Simulation summary

PBE+D3(BJ) gives AuCu2I3 [No. 156] (ε_[11-20] = -1.2%, uniaxial) a calculated bandgap of 0.57 eV. rev-vdW-DF2 predicts that SnPbSeTe [No. 31] (at a pressure of 6 GPa) (remark: doubtful: the gap is so narrow that the bands may be crossed or inverted) has a calculated bandgap of 0.09 eV. GLLB-SC gives an isolated sheet of ordered Zn0.5Cd0.5PS3 (both in-plane lattice constants changed by +2%) a calculated bandgap of 3.31 eV. r2SCANh gives Sc2PbS4 [No. 62] a calculated bandgap of 2.56 eV. GLLB-SC gives ordered GaP0.5As0.25Sb0.25 [No. 25] a calculated bandgap of 0.62 eV. Measurements on NaBiS2 (alloy, Fm-3m) find a band gap of 1.4 eV (nanostructure, optical absorption). GW (G0W0 from PBE) gives NaBiS2 [No. 166] (ε_[11-20] = +3%, uniaxial) a calculated bandgap of 1.93 eV. PBE0@PBE gives an isolated sheet of ordered GaTe0.25Se0.25S0.5 (both in-plane lattice constants changed by +4%) a calculated bandgap of 2.56 eV. PBE+rVV10L gives ordered RuBr1.5I1.5 [No. 38] (biaxial ε_∥ = +1.6%, (100) plane) a calculated bandgap of 0.00 eV. As measured, Ba2OTe (P4/nmm) has an optical gap of 3.0 eV (approximate value). WC predicts that Ba2OTe [No. 156] has a calculated bandgap of 1.25 eV. WC predicts that NiCu [I41/amd] (+0.75% biaxial strain in the (001) plane) has a calculated bandgap of 0.00 eV. SCAN predicts that ordered Sc0.5Ga0.5N [No. 123] (biaxial ε_∥ = +0.5%, (100) plane) has a calculated bandgap of 0.00 eV. DFT-PBEsol gives TaVO5 [No. 11] (at a pressure of 5 GPa) a calculated bandgap of 1.60 eV.